Simulation summary

At the BEEF-vdW level, BaLu3 (#123) shows an atomic volume of 34.8 A^3/atom. At the hybrid DFT (HSE06) level, K2CdThTe4 (#10) shows a theoretical band-gap energy of 1.56 eV. At the DFT (r2SCAN) level, ZrMnPt (#129) (remark: not the ground state) shows a DOS within ~0.2 eV of EF of 0.578 states/eV per atom, a spin polarization near the Fermi level of -33.99 % and a maximum spin magnetic moment on a single atom of 4.248 μ_B. At the DFT (LDA) level, full-Heusler ScCo2Sn (ε_biax = +3% in the (001) plane) shows a DOS within ~0.2 eV of EF of 0.538 states/eV per atom, a ⟨vF⟩ of 3.158 10⁵ m/s, a spin polarization near the Fermi level of 49.19 % and a maximum spin magnetic moment on a single atom of 0.598 μ_B. Measurements on unstrained ScCo2Sn (Fm-3m) find an ordered moment of 0.55 μB (for Co, magnetization at 5 K). According to PET-MAD-S 1.6 (machine-learned potential), Ca4SnGeP4 (#8) (remark: doubtful: the cell and its end members may not have kept one structure) has an E_mix (ref. Ca2GeP2 and Ca2SnP2, both Cmc21) of 4.156 meV per atom. At the PET-OMAD-S (machine-learned potential) level, Ti3V3C4Si2 (#156) shows a heat of formation of -0.77 eV per atom. According to TM, Y2Zn (I4/mcm) has a DOS within ~0.2 eV of EF of 1.730 states/eV per atom. According to PET-MAD-S 1.6+D3(BJ) (machine-learned potential), Cs2GeF2Cl4 (I4/mmm) (at 2 GPa) has an atomic volume of 24.6 A^3/atom. At the DFT (r2SCAN) level, Nb2TaMo (C2/m) shows a theoretical band-gap energy of 0.00 eV. According to HLE17, BeZnS2 (#8) has a hole effective mass (harmonic mean over directions) of 0.612 m₀. According to DFT (PBEsol), K2NaSb (#216) has an average electron effective mass of 0.10 m₀. At the PET-OMAD-S (machine-learned potential) level, Pt2Cu5Ni (#139) (+2% biaxial strain in (100), no Poisson relaxation) (remark: without LO-TO splitting) shows a top zone-centre optical mode of 237 cm-1. At the HISS level, TiRuFeGe (F-43m) (+3% uniaxial strain along [001]) shows a theoretical direct band gap of 1.929 eV, an energy relative to the unstrained structure of 12.24 meV per atom and a uniaxial stress (+ tensile, − compressive) of 10.10 GPa. At the DFT (PBEsol) level, AgCuPS4 (I-4) (-4.5% biaxial strain in the (001) plane, other dimensions held) (remark: without LO-TO splitting) shows a top zone-centre optical mode of 544 cm-1. At the evGW0@r²SCAN level, Ag2HgGeTe3S (#8) shows a theoretical band-gap energy of 0.71 eV. At the hybrid DFT (HSE06) level, AlZn3 (#166) (remark: doubtful: it relaxed to a cell whose proportions differ from the given one's by over 8%) shows an atomic volume of 15.7 A^3/atom.